Simulation summary

Ir3PtCu2Al10 in Amm2, #38 | PET-MAD-S 1.6 (machine-learned potential) | V/N 14.0 Å3/atom
HfPd in P4/nmm, #129, (110)-plane biaxial strain: +3%, cell clamped out of plane | PET-OMat-S (machine-learned potential) | E_strained − E_unstrained 29.00 meV/atom | average in-plane stress (tensile positive) 7.836 GPa
VCoGe2 in P4/nmm, #129, (001) in-plane biaxial strain of +0.5% | optB88-vdW | D(E) averaged from about 0.2 eV below to about 0.2 eV above EF 0.814 states/eV per atom | E_strained − E_unstrained 0.618 meV/atom | average in-plane stress (tensile positive) 1.287 GPa
CoPd4In5 in P4/mmm | SevenNet-l3i5 (machine-learned potential) | formation enthalpy -0.37 eV/atom
K5HF4 in R-3m, #166 | GGA-PBEsol | formation enthalpy -2.22 eV/atom
Co3Zn2B2 in Cmmm, no spin | optB88-vdW (remark: doubtful: it includes the strain energy of another functional's geometry) | ΔE vs. the FM-initialized calculation -0.03 meV per Co atom
ordered Ti2IrSi1.5Ge0.5 in Cm, #8 | r²SCAN+SOC (remark: doubtful: it includes the strain energy of another functional's geometry) | energy difference ΔE with respect to the Amm2 ordered configuration -0.376 meV/atom
C16H10HgN4S4 in C2, -0.8% biaxial strain in the (001) plane | HSE06+D3 | unit cell dimension a 23.04 Å | unit cell dimension b 5.039 Å | length of lattice vector c 8.105 Å | crystallographic density Dx 2.187 g/cm³ | nearest-neighbor distance averaged over all atoms 1.258 Å | shortest bond length from S to its first coordination sphere 1.631 Å [experiment: C16H10HgN4S4 (C2): a = 23.066, b = 5.003, c = 8.022 Å (single crystal, 105 K, single-crystal diffraction, on the paper's own axes)]
CuGa2PSe2 in I-4m2 | LDA | formation enthalpy -0.43 eV/atom
SrGe4Se4S in Immm, #71 | PET-OMat-S (machine-learned potential) (remark: without LO-TO splitting) | maximum zone-center phonon frequency (no LO-TO splitting) 263 1/cm
ordered Mg0.5Zn0.5S0.25Se0.5Te0.25 in Amm2, #38 | HSE06+BSE | optical transition energy (median) 5.222 eV
Hf4CoNi3Si4 in Pmm2, #25 | r²SCAN | D(E) averaged from about 0.4 eV below to about 0.4 eV above EF 0.434 states/eV per atom